chalcopyrite copper indium telluride by B3LYP → cell length a 6.368 angstrom, unit cell dimension c 12.767 angstrom [measured: a = 6.179, c = 12.36 Å (tetragonal)]
c-zirconium(IV) nitride [I-43d, #220] by HSE06 → cell length a 6.738 angstrom [measured: a = 6.74 Å (powder)]
Cs2MgSn3Se8 [P212121, #19] by r2SCAN → cell length a 8.004 angstrom, unit cell dimension c 18.666 angstrom [measured: a = 7.905, b = 12.766, c = 18.474 Å (293 K, diffraction, on the paper's own axes)]
manganese tetraboride [P21/c, #14] by rVV10 → cell length a 5.463 angstrom, unit-cell edge length b 5.360 angstrom, unit cell dimension c 5.494 angstrom, unit-cell angle β 114.99 ° [measured: a = 5.476, b = 5.367, c = 5.502 Å (monoclinic, Peierls-distorted, single crystal, 300 K, P21/c setting, single-crystal X-ray diffraction, on the paper's own axes)]
TiAl3-type TaPd3 by BEEF-vdW → cell length a 3.947 angstrom, unit cell dimension c 8.111 angstrom [measured: a = 3.88, c = 7.978 Å (D022)]
Ba3Ho2P4S16 [Pbcn, #60] by r²SCAN0 → cell length a 19.232 angstrom, unit-cell edge length b 10.324 angstrom, unit cell dimension c 12.655 angstrom [measured: a = 19.088, b = 10.248, c = 12.565 Å (293 K, diffraction, on the paper's own axes)]
lanthanum magnesium titanate [P21/c, #14] by HSE06 → cell length a 5.538 angstrom, unit-cell edge length b 5.590 angstrom, unit cell dimension c 9.599 angstrom, unit-cell angle β 125.15 ° [measured: a = 5.564 Å (powder XRD, on the paper's own axes)]
copper aluminum telluride [I-42d, #122] by r²SCAN-L → cell length a 6.044 angstrom, unit cell dimension c 11.985 angstrom [measured: a = 5.967, c = 11.8 Å (chalcopyrite)]
δ-AuSn [P63/mmc] by PBE+D3 → cell length a 4.343 angstrom, unit cell dimension c 5.602 angstrom [measured: a = 4.31, c = 5.5 Å (NiAs type, composition may deviate from nominal)]
HgCdSBr [Cmmm, #65] by RPBE → cell length a 12.058 angstrom, unit-cell edge length b 30.866 angstrom, unit cell dimension c 4.318 angstrom
TlHgCl3 [Pnma, #62] by revPBE (remark: it relaxed far from the starting structure) → cell length a 11.251 angstrom, unit-cell edge length b 4.831 angstrom, unit cell dimension c 16.041 angstrom [measured: a = 9.16, b = 4.355, c = 14.04 Å (powder X-ray diffraction, on the paper's own axes)]
karrooite (magnesium dititanate) by r²SCAN+D4 → cell length a 3.722 angstrom, unit-cell edge length b 9.704 angstrom, unit cell dimension c 9.988 angstrom [measured: a = 3.739, b = 9.719, c = 10.016 Å (powder XRD, on the paper's own axes)]
ottemannite tin sesquisulfide by PBE → cell length a 9.305 angstrom, unit-cell edge length b 3.801 angstrom, unit cell dimension c 14.456 angstrom [measured: a = 8.864, b = 3.747, c = 14.02 Å (diffraction, on the paper's own axes)]
RbPb2Cl5 [P21/c] by vdW-DF2 → cell length a 9.195 angstrom, unit-cell edge length b 8.283 angstrom, unit cell dimension c 12.948 angstrom, unit-cell angle β 90.25 °
antifluorite magnesium stannide [Fm-3m, #225] by r²SCAN+D3 → cell length a 6.716 angstrom [measured: a = 6.765 Å (antifluorite, 298 K)]
chiolite Na5Al3F14 by r²SCAN+D4 → cell length a 6.937 angstrom, unit cell dimension c 10.338 angstrom [measured: a = 7.01, c = 10.41 Å (chiolite)]